Calculated properties

We ran r2SCAN on a vanadium dopant on a tantalum site in TaNb2AlB8 (P6/mmm, no. 191) (1 in 4) and found that its near-Fermi-level density of states (DOS, window half-width ≈ 0.4 eV) is 0.259 states/eV per atom.

We ran r2SCAN on the (110) surface of GdCrO4 (I41/amd) (7.6 Å film) and found that its E_vac − EF is 5.06 eV.

When ScGaAl8N10 (Cm) is calculated with PET-MAD-S 1.6 (machine-learned potential), the transverse elastic wave velocity in the polycrystal is 5.640 km s⁻¹ and the Debye temperature ΘD from the average sound velocity is 840.6 K.

When Ta9As2Te16 (P1) (close pair) is calculated with rev-vdW-DF2, the near-Fermi-level density of states (DOS, window half-width ≈ 0.4 eV) is 0.418 states/eV per atom.

We ran DD-r²SCANH on BaMgBiF (P4/nmm, no. 129) and found that its theoretical largest energy gap near the Fermi level is 2.053 eV and its theoretical ε(lowest unoccupied) − ε(highest occupied) is 2.053 eV. Experimentally, BaMgBiF (P4/nmm) has a band gap of 0.9 eV (LaOAgS-type (1111) tetragonal, powder, diffuse reflectance).

We ran HSE06 on MnGe (P6/mmm) and found that its near-Fermi-level density of states (DOS, window half-width ≈ 0.2 eV) is 0.379 states/eV per atom, its spin polarisation in the vicinity of the Fermi level is -14.65 % and its maximum local spin moment is 3.173 μ_B. When MnGe (B20 cubic, P213) is measured, the ordered moment is 1.83 μB (for Mn, 10 K, neutron powder diffraction).

We ran LDA on Ru3Rh (P-6m2, no. 187) and found that its near-Fermi-level density of states (DOS, window half-width ≈ 0.4 eV) is 0.944 states/eV per atom.

We ran HSE06 on a bismuth dopant on a zirconium site in ordered MgHf0.5Zr0.5N2 (P2/m, no. 10) (1 in 4) and found that its theoretical largest energy gap near the Fermi level is 0.779 eV and its theoretical ε(lowest unoccupied) − ε(highest occupied) is 0.000 eV.

When Mg2Cu (Fddd, no. 70) is calculated with r2SCAN, the theoretical VBM–CBM gap is 0.00 eV. Experimentally, it has a band gap of 0 eV (metallic, no gap).

We ran HSE06 on the (100) surface of BeZn3Te4 (I-42m) (11.9 Å film) and found that its theoretical lowest direct bandgap is 1.825 eV.

We ran PBEsol on the (100) surface of BaCuSi (P4/nmm, no. 129) (8.3 Å film) and found that its γ_surf is 0.79 J/m^2.

We ran r2SCAN on a neutral aluminum-site vacancy (next to 2 As and 2 Sb) in ordered In0.6Al0.4As0.2Sb0.8 (Imm2, no. 44) (30-atom cell) and found that its mean outward displacement of first-shell atoms from the defect site is -0.034 angstrom and its largest atomic shift in the host crystal is 0.201 angstrom.

When the (001) surface of Ti8Nb (I4/mmm, no. 139) (6.0 Å film) is calculated with HSE06 (remark: doubtful: it includes the strain energy of another functional's geometry), the γ_surf is 1.78 J/m^2.

When the (100) surface of In5N2PAs2 (Imm2, no. 44) (7.8 Å film) is calculated with r2SCAN, the γ_surf is 0.60 J/m^2.

We ran LDA on NbCo3Al2 (P4/mmm, no. 123) and found that its near-Fermi-level density of states (DOS, window half-width ≈ 0.2 eV) is 0.529 states/eV per atom.

When Mg4La4N4SO3 (Cm) is calculated with vdW-DF2, the average electron effective mass is 0.45 m₀.

We ran r2SCAN on CrAg3Se4 (P-43m, no. 215) and found that its near-Fermi-level density of states (DOS, window half-width ≈ 0.4 eV) is 0.541 states/eV per atom, its spin polarisation in the vicinity of the Fermi level is 34.67 % and its maximum local spin moment is 2.125 μ_B.

When MgSnO3 (magnesium metastannate) (Cmcm, no. 63) is calculated with SevenNet-0 (machine-learned potential), the volume is 11.3 Å^3/atom.

We ran r²SCAN+SOC on TaMo5 (C2/m, no. 12) and found that its near-Fermi-level density of states (DOS, window half-width ≈ 0.4 eV) is 0.506 states/eV per atom.

When InSbSe (Cm, no. 8) is calculated with r²SCAN+rVV10, the theoretical VBM–CBM gap is 1.21 eV.

We ran HSE06 on a neutral lanthanum-site vacancy (8-fold site) in La8AgGa2 (P-1, no. 2) (33-atom cell) and found that its near-Fermi-level density of states (DOS, window half-width ≈ 0.4 eV) is 0.867 states/eV per atom.

We ran rVV10 on a neutral H interstitial in Sn2GeS2Se4 (P3m1) (36-atom cell, from the pure elements) and found that its E_f is -0.37 eV.

We ran PBEsol+DMFT on In2CoNiSb2 (R3m) and found that its largest lasting magnetic moment of any d shell in the paramagnetic regime is 0.132 μ_B, its instantaneous d-shell moment (maximum over sites) is 1.351 μ_B and its ratio of the quasiparticle effective mass to the band mass is 1.235.

We ran rVV10 on ScBiTe3 (R3m, no. 160) and found that its formation energy from the elements is -0.69 eV per atom.